DFT results

Within revPBE, trigonal Hg3STe2 (#164) is found to have a DOS within ~0.2 eV of E_F of 0.471 states/eV per atom.
monoclinic Ni3CoSi8 (#12) (-2% biaxial strain in the (100) plane) was studied in vdW-DF-C09, where its DOS within ~0.4 eV of E_F equals 0.200 states/eV per atom, its total energy per atom referenced to zero strain equals 10.56 meV atom⁻¹ and its average of the two in-plane principal stresses (tension taken as positive) equals -6.743 GPa.
rhombohedral CoRuSi4 (#166) (at 10 GPa) was studied in PET-OMAD-S (machine-learned potential), where its volume per atom equals 13 Å³/atom.
Within SevenNet-l3i5 (machine-learned potential), MnFeNi2 (Pmmm) (-3.6% biaxial strain in the (001) plane, other dimensions held) is found to have a total energy per atom referenced to zero strain of 39.57 meV atom⁻¹ and an average of the two in-plane principal stresses (tension taken as positive) of -17.42 GPa.
orthorhombic Al8Cu3Ru (#21) (-1% biaxial strain in the (010) plane) was studied in LDA, where its volume per atom equals 14 Å³/atom.
tetragonal Cd2CuMn (#123) (-2.4% biaxial strain in the (001) plane) was studied in LDA, where its DOS within ~0.2 eV of E_F equals 0.593 states/eV per atom, its electron spin polarization in an energy window around E_F equals -50.23 % and its maximum local spin moment equals 3.993 μB.
Within vdW-DF-cx, monoclinic Zr3HfSi4 (#6) is found to have a computed bandgap energy of 0.0 eV.
Within GGA-PBE, trigonal SnSi5C3Ge3 (#156) is found to have a formation energy of 0.4 eV per atom.
Within GGA-PBEsol, tetragonal Cd4SeTe3 (#123) is found to have a C33 of 100.2 GPa, a C44 of 18.10 GPa, a Voigt-Reuss-Hill Poisson ratio ν_VRH of 0.322, an isotropic aggregate V_P of 3.528 km s⁻¹, an aggregate shear-wave velocity V_S of 1.809 km s⁻¹ and a θ_D from the mean sound velocity of 203.7 K.
Within PBE+D3(BJ), monoclinic NbLaS4 (#8) (at 2 GPa) is found to have an a of 10.68 Å, a lattice parameter b of 3.623 Å, a c-axis length of 6.918 Å, a density of 4.766 g/cm^3, a mean nearest-neighbor separation of 2.407 Å and a distance from niobium to the closest atom in its first coordination shell of 2.360 Å.
Within r2SCAN+rVV10, orthorhombic PdPtGeSi (#31) (remark: doubtful: it includes the strain energy of another functional's geometry) is found to have a formation energy of -0.5 eV per atom.
Within LDA, rhombohedral AlGaMg3O6 (#160) (+1.5% uniaxial strain along [0001]) is found to have a computed bandgap energy of 3.0 eV.
cubic Zn4Te3Se (#215) was studied in optB88-vdW, where its effective mass of electrons equals 0.08 m_e.
MgHgS2 (R3m) was studied in LDA, where its formation energy equals -0.8 eV per atom.
Within GGA-PBE, CrTiZrN3 (Imm2) (+1% biaxial strain in the (001) plane) is found to have a net magnetic moment μ of 0.4 μB per atom.
Within HSE06@PBE, monoclinic SnSiO4 (#14) (+1.2% biaxial strain in the (001) plane) is found to have a computed minimum direct band gap of 3.926 eV.
Cd8STe7 (Pmmm) was studied in GGA-PBEsol, where its volume per atom equals 26 Å³/atom.
orthorhombic CoRhCuTa (#47) (at 7.5 GPa) was studied in WC, where its DOS within ~0.2 eV of E_F equals 0.180 states/eV per atom and its average Fermi velocity equals 4.568 10⁵ m/s.
A nanosheet of CoCuSeTe (on the lattice of FeCoSeTe) was studied in GGA-PBE, where its net magnetic moment μ equals 0.6 μB per atom.
hexagonal BN (-0.8% uniaxial strain along [1-100]) was studied in GFN1-xTB (tight binding), where its computed bandgap energy equals 3.4 eV. Measurements on unstrained BN (hexagonal, P63/mmc) find a band gap of 6.4 eV (approximate).
rhombohedral GaInSc2O6 (#146) was studied in r2SCAN+rVV10 (remark: doubtful: it includes the strain energy of another functional's geometry), where its formation energy equals -2.9 eV per atom.
HfO2 (P42/nmc) was studied in r²SCAN, where its modulus of rigidity (Hill average) equals 64.31 GPa, its modulus of elasticity (Hill average) equals 174.5 GPa, its C11 equals 396.0 GPa, its C12 equals 247.2 GPa and its C13 equals 71.84 GPa. When HfO2 (P21/c) is measured, the shear modulus is 109.2 GPa (powder, sonic resonance at room temperature). When HfO2 (monoclinic, P21/c) is measured, the Young's modulus is 240 GPa (298 K).
Within GGA-PBEsol, Ga6N5P (P3m1) is found to have a density of 5.705 g/cm^3, a mean nearest-neighbor separation of 1.979 Å, an a of 3.272 Å, a c-axis length of 16.30 Å and an average first-shell bond length around the Ga site of 1.976 Å.
rhombohedral K4AsF (#166) was studied in GGA-PBEsol (remark: doubtful: the gap is so narrow that the bands may be inverted), where its directional harmonic mean hole mass ⟨1/m_h*⟩⁻¹ equals 1.285 m_e.